Calculated properties

- AuCu3-type In3Y in Pm-3m, No. 221: optB88-vdW average volume per atom 25 Å³/atom; vs experimental value: volume = 24.33 Å³/atom (diffraction)
- Mo2W3HfN6 in C2/m, No. 12: PBE average volume per atom 10 Å³/atom